First-principles data

HSE gives ordered Mg₀.₅Cd₀.₅O (Pna2₁) a computed E_g (direct) of 2.89 eV, a calculated density of 5.06 g/cm3 and an energy relative to competing phases of 53 meV per atom.

r²SCAN predicts that Ag₂ZnIn₂S₅ (C222₁) has a computed E_g (direct) of 1.07 eV.

HSE06+D3 gives Na₂In₂GeS₆ (Cc) a computed E_g (direct) of 3.38 eV, a calculated density of 3.41 g/cm3 and an energy relative to competing phases of 18 meV per atom. Experimentally, it has a band gap of 3.17 eV (powder, 298 K, UV-vis diffuse reflectance) and a density of 3.255 g/cm³ (monoclinic, from X-ray cell).

HSE predicts that GeSiS3 (C2/m) has a computed E_g (direct) of 2.42 eV.

HSE predicts that TbCuOS (P4/nmm) (remark: 4f levels left out) has a computed E_g (direct) of 2.73 eV and a computed band-gap energy (incl. SOC) of 2.72 eV.

HSE gives Al₂SiSe (I4̄2d) a computed E_g (direct) of 1.96 eV.

HSE predicts that AgCuTiTe₃ (C2/m) has a computed E_g (direct) of 0.71 eV.

HSE gives Ga₂TeSe₂ (Cc) a computed E_g (direct) of 1.17 eV and a computed band-gap energy (incl. SOC) of 1.11 eV.